DFT results

BaPbZr2O6 [P4/mmm], -1.5% uniaxial strain along [110] by DFT-PBEsol => mean atomic volume 14.4 Å³ per atom
VSSe [P3m1], +2% biaxial strain in the (0001) plane, other dimensions held by PBE+D3(BJ) => net spin moment 0.28 μB/atom
Ge by DFT-HSE06 => calculated smallest direct gap 0.298 eV
triclinic Si9Ge3N16 [P1, #1], ε_biax = -0.5% in the (100) plane by DFT-r2SCAN => lowest optical-branch frequency at the BZ center (negative for an imaginary mode) 158.8 cm⁻¹, average electronic part of the relative permittivity 4.185, directionally averaged long-wavelength refractive index 2.046
tetragonal CuAl2 [I4/mmm, #139], +1% strain applied along the [100] axis by PET-MAD-S 1.6 (machine-learned potential) => mean atomic volume 14.2 Å³ per atom; vs experiment: unstrained CuAl2 (I4/mcm): volume = 14.96 Å³/atom (diffraction)
tetragonal TiSc2S4Cl2 [I4/mmm, #139] by DFT-PBE => E_form -1.50 eV/atom
W2Te3S, 2D sheet, -1.5% in-plane biaxial strain by PW91 => calculated smallest direct gap 1.309 eV
WZrSe4 [P-6m2] by optB88-vdW (remark: doubtful) => electronic density of states near the Fermi level (within about 0.2 eV) 0.188 states/eV per atom
tetragonal Al2GaAs3 [I-4m2, #119] by PBEsol+D3(BJ) => mean atomic volume 22.4 Å³ per atom
Sn3S2Se4, 2D sheet by DFT-PBEsol (remark: doubtful) => electron affinity 5.42 eV
Ni3Sn2Bi2 [Cm] by rSCAN (remark: doubtful: the k-mesh, or the interpolation on it, may be too coarse) => electronic density of states near the Fermi level (within about 0.2 eV) 0.406 states/eV per atom
monoclinic Ga2NAs [C2/m, #12] by DFT-PBEsol => average N-site bond length (4 nearest neighbors) 2.012 Å
monoclinic HfO2 [C2/m, #12], +1.6% (100) biaxial strain, out-of-plane dimension fixed by HSE06@PBE => calculated energy gap 6.61 eV; vs experiment: unstrained HfO2 (phase not stated): band gap = 5.55 eV
ZrSnS4 [C2/m] by PBE+D3(BJ) => mean atomic volume 22.2 Å³ per atom
C11b NbSi2 by DFT-PBEsol => electronic density of states near the Fermi level (within about 0.2 eV) 0.311 states/eV per atom, average Fermi velocity 6.808 10⁵ m/s
GaAl5As6 [P3m1] by HSE06@PBE => calculated smallest direct gap 2.087 eV
AgCuAu [I4mm] by DFT-PBE => E_form -0.01 eV/atom
hcp Ag by EAM (force field) => bulk modulus B0 105 GPa; vs experiment: Ag (Fm-3m): bulk modulus = 101.2 GPa (single crystal, from literature single-crystal elastic constants)
NbTaS2Se2, 2D sheet by DFT-PBEsol => E_form -0.98 eV/atom
tetragonal Nb2HfN3 [P4/mmm, #123], at 6 GPa by DFT-PBEsol => mean atomic volume 10.6 Å³ per atom
orthorhombic ReMoNb2S8 [Pmm2, #25], +0.8% strain applied along the [100] axis by DFT (LDA) => electronic density of states near the Fermi level (within about 0.4 eV) 0.246 states/eV per atom
trigonal Cd2AsCl [P3m1, #156] by SevenNet-0 (machine-learned potential) => bulk modulus B0 25 GPa
Hf2Ta3WC6 [Cm], +1% biaxial strain in the (001) plane by SevenNet-0 (machine-learned potential) => strain energy per atom 2.745 meV atom⁻¹, average in-plane stress (tensile positive) 3.829 GPa
LaLuY2O6 [P3m1] by DFT-PBE (remark: doubtful) => average electron effective mass 1.67 m0
orthorhombic Cu3Ni2Co [Pmmm, #47], -3% strain applied along the [010] axis by MACE-MPA-0 (machine-learned potential) => mean atomic volume 11.4 Å³ per atom
tetragonal SnPbSeTe [P4/mmm, #123], ε_biax = +3.6% in the (001) plane by DFT-r2SCAN => strain energy per atom 28.44 meV atom⁻¹, average in-plane stress (tensile positive) 3.705 GPa
CaZn2Pb2 [P4/nmm] by DFT-PBE => E_form -0.13 eV/atom
rock-salt TlCl [Fm-3m] by PET-MAD-S 1.6 (machine-learned potential) => E_form -1.19 eV/atom; vs experiment: TlCl (Pm-3m): formation enthalpy = -204.1 kJ/mol (298 K)
MgZn5O6 [P31m], -0.75% biaxial strain in the (0001) plane by SevenNet-l3i5+D3(BJ) (machine-learned potential) => strain energy per atom 0.859 meV atom⁻¹, average in-plane stress (tensile positive) -1.523 GPa
orthorhombic Sn2LaKO6 [Amm2, #38] by SevenNet-0+D3(BJ) (machine-learned potential) => E_form -2.26 eV/atom
orthorhombic Al3Ga2P2As3 [Imm2, #44] by DFT-PBEsol => calculated smallest direct gap 1.284 eV
orthorhombic Sn2TeSe [Pmc2_1, #26] by rVV10 => mass per unit volume 5.821 g/cm^3, nearest-neighbor distance averaged over all atoms 2.869 Å, a-axis lattice constant 4.391 Å, b lattice parameter 4.733 Å, c lattice constant 12.19 Å, average Sn-site bond length (3 nearest neighbors) 2.940 Å